Calculations on Cs₂AgCl in Cmcm with MACE-MPA-0 (machine-learned potential) yield a B0 of 7 GPa.
Calculations on ZrV₃Mo₂N₆ in P3m1 with hybrid DFT (HSE06) yield a B0 of 348 GPa.
With r²SCAN+rVV10, we obtain for SnPb3Se4 in C2/m a B0 of 24 GPa.
With MACE-MPA-0 (machine-learned potential), we obtain for Mg8Ga in I4/mmm a B0 of 37 GPa.
With DFT (r2SCAN), we obtain for Rb₂ReBr₆ in Fm-3m (remark: not the ground state) a B0 of 14 GPa.
With r²SCAN+D3(BJ), we obtain for Ga2PbBr6 in R3 a B0 of 9 GPa.
With DFT (PBEsol), we obtain for Mn₃Co₅Ni₂ in P4/mmm (remark: not the ground state) a B0 of 234 GPa.
Calculations on Sc₃RuAg₂ in P4/mmm with DFT (PBEsol) yield a B0 of 108 GPa.
With DFT (PBEsol), we obtain for Y₂BiTe in R-3m a B0 of 63 GPa.
With DFT (PBEsol), we obtain for Rh2Ni3 in Immm a B0 of 220 GPa.
With SevenNet-l3i5 (machine-learned potential), we obtain for CdSiSbAs in I2₁2₁2₁ a B0 of 45 GPa.
With MACE-MPA-0 (machine-learned potential), we obtain for Ga₂AlAsS₃ in Cm a B0 of 41 GPa.
With PET-MAD-S 1.6+D3(BJ) (machine-learned potential), we obtain for ZnCdSiF₈ in Cm a B0 of 90 GPa.
Calculations on BaIrPdO6 in P312 with MACE-MPA-0 (machine-learned potential) yield a B0 of 85 GPa.
With DFT (PBEsol), we obtain for ZnGa₂Se₄ in Fd-3m a B0 of 71 GPa. Measurements on ZnGa2Se4 (defect stannite, I-42m) find a bulk modulus of 47 GPa (powder, 300 K, high-pressure X-ray diffraction).
Calculations on SrCuSb in P6₃/mmc with PET-OMat-S (machine-learned potential) yield a B0 of 47 GPa.
Calculations on HfZrH₄S₄ in C2/m with rev-vdW-DF2 yield a B0 of 17 GPa.
With DFT (PBEsol), we obtain for SrAg2Zn in R-3m a B0 of 47 GPa.
Calculations on BaCaPtAl in R3m with PET-MAD-S 1.6 (machine-learned potential) yield a B0 of 33 GPa.
With PET-OMat-S (machine-learned potential), we obtain for LaYSeS in R3m a B0 of 76 GPa.
Calculations on Hf5ZrRu6 in Cmmm with PET-OMat-S (machine-learned potential) yield a B0 of 192 GPa.
With rVV10, we obtain for CuZnBi in Cmcm a B0 of 46 GPa.
Calculations on Zr₃Fe in P4/mmm with EAM (force field) yield a B0 of 114 GPa.
With DFT (PBEsol), we obtain for Sc₂In₃AlN₆ in P31m a B0 of 149 GPa.
Calculations on Ti₄IrCo in P4/mmm with DFT (PBEsol) yield a B0 of 177 GPa.
Calculations on Lu₂TaNbO₈ in P2 with MACE-MPA-0 (machine-learned potential) yield a B0 of 112 GPa.
Calculations on Lu₃NiPd₂Pb₃ in P-6 with SevenNet-l3i5 (machine-learned potential) yield a B0 of 86 GPa.
With DFT (r2SCAN), we obtain for Cu₂InSn in Pmc2₁ a B0 of 84 GPa.
Calculations on HfPtCuIn in F-43m with DFT (PBEsol) yield a B0 of 165 GPa.
With EAM (force field), we obtain for Fe₂CoPt₃ in Cmmm a B0 of 220 GPa.
With PET-OMAD-S (machine-learned potential), we obtain for Hf₃TiPt₁₈In₂ in I4mm a B0 of 216 GPa.
Calculations on Ba₃ZnHgP₄ in Cm with PET-OMAD-S (machine-learned potential) yield a B0 of 46 GPa.